Computed values

Q: What does PET-MAD-S 1.6 (machine-learned potential) give for Ga3AlN3P (space group P3m1)?
A: The formation energy is -0.66 eV per atom.

Task: estimate the LDA result for Ga3AlN2As2 (space group Cmm2, orthorhombic) (+1% (001) biaxial strain, out-of-plane dimension fixed).
Answer: computed band gap 0.00 eV

Task: estimate the SevenNet-l3i5 (machine-learned potential) result for In2Ga2Al3P7 (space group I-4m2, tetragonal).
Answer: elastic constant C44 47.86 GPa, Poisson's ratio (Hill average) 0.270, Vickers hardness (empirical estimate) 5.741 GPa, longitudinal speed of sound in a polycrystal 5.845 km/s, transverse speed of sound in a polycrystal 3.279 km/s and elastic Debye temperature 385.6 K

Q: What does RPBE give for SrCd (space group Pm-3m, cubic)?
A: The formation energy is -0.33 eV per atom.

Q: What does PBE+U give for Mn2Co3NiO6 (space group C2/m, monoclinic)?
A: The volume is 11.9 Å³ per atom.

Q: What does HSE06 give for Ba2ZrTiO6 (space group P4/mmm, tetragonal)?
A: The computed smallest direct gap is 3.748 eV.

Task: estimate the PET-OMat-S (machine-learned potential) result for Ru7Co (space group Amm2) (+1% uniaxial strain along [001], other dimensions held).
Answer: energy relative to the unstrained cell 2.066 meV/atom and uniaxial stress, positive in tension 4.825 GPa

Task: estimate the PET-OMAD-S+D3(BJ) (machine-learned potential) result for HfGeSi2O8 (space group Pm, monoclinic).
Answer: lowest optical phonon at the zone centre (negative if imaginary) 124.0 cm⁻¹

Q: What does SevenNet-0 (machine-learned potential) give for Sr2TiNbO6 (space group P4/mmm, tetragonal)?
A: The volume is 13.0 Å³ per atom.

Task: estimate the LDA result for VBr2 (space group P-3m1) (remark: not the ground state).
Answer: shear modulus (Hill average) 16.01 GPa, Young's modulus (Hill average) 40.79 GPa, elastic constant C11 82.18 GPa, elastic constant C12 24.24 GPa, elastic constant C13 14.85 GPa and elastic constant C33 31.38 GPa

Task: estimate the MACE-MPA-0 (machine-learned potential) result for Cd3Hg2Te5 (space group R3m, rhombohedral) (+2% (100) biaxial strain, out-of-plane dimension fixed).
Answer: energy relative to the unstrained cell 7.261 meV/atom and mean in-plane stress, positive in tension 1.536 GPa

Task: estimate the PET-OMAD-S+D3(BJ) (machine-learned potential) result for In3Al4P3As4 (space group R3m).
Answer: volume 23.3 Å³ per atom

Task: estimate the PBEsol result for Ta3VO10 (space group P-4, tetragonal).
Answer: electron effective mass 0.64 electron masses

Q: What does LDA give for GaB5N5P (space group P3m1, trigonal) (remark: doubtful: it includes the strain energy of another functional's geometry)?
A: The formation energy is -0.57 eV per atom.

Task: estimate the PBEsol result for Ge4HfSnO8 (space group P2/m, monoclinic).
Answer: computed smallest direct gap 1.563 eV

Task: estimate the LDA result for ReW2O9 (space group P-3m1, trigonal) (under uniaxial strain of -3% in the [11-20] direction, other dimensions fixed).
Answer: density of states within about 0.4 eV of the Fermi level 0.133 states/eV per atom, energy relative to the unstrained cell 17.80 meV/atom and uniaxial stress, positive in tension -13.91 GPa

In experiments on Ga3AlN4 (alloy, P63mc), the band gap is 3.95 eV (film, 106 nm, 300 K, spectroscopic ellipsometry).
Q: What does GW (G₀W₀@PBEsol) give for Ga3AlN4 (space group P3m1, trigonal) ([0001] axis strained uniaxially by -0.8%)?
A: The computed smallest direct gap is 3.693 eV.

Q: What does MACE-MPA-0 (machine-learned potential) give for ZnPb3 (space group I4/mmm)?
A: The formation energy is 0.12 eV per atom.

Q: What does PBE give for Ru2NiAl3 (space group Pmmm, orthorhombic) ([100] axis strained uniaxially by +1.5%)?
A: The volume is 13.2 Å³ per atom.

Task: estimate the rVV10 result for WMoTe4 (space group P21/m, monoclinic) (+2.4% (001) biaxial strain).
Answer: density of states within about 0.4 eV of the Fermi level 0.378 states/eV per atom and mean in-plane stress, positive in tension 2.904 GPa

Experimentally, unstrained FePt3 (Pm-3m) has a volume of 14.42 Å³/atom (diffraction).
Task: estimate the MEAM (force field) result for FePt3 (space group P4/mmm) (+0.75% biaxial strain in the (001) plane).
Answer: volume 14.3 Å³ per atom

Q: What does LDA give for CaZrIr6Si4 (space group P6/mmm, hexagonal)?
A: The density of states within about 0.4 eV of the Fermi level is 0.360 states/eV per atom.

Q: What does PBEsol give for Mn2CoNi (space group Pmmm, orthorhombic)?
A: The formation energy is -0.03 eV per atom.

Q: What does vdW-DF give for HfSnSiGeO8 (space group Cm, monoclinic)?
A: The computed smallest direct gap is 2.635 eV.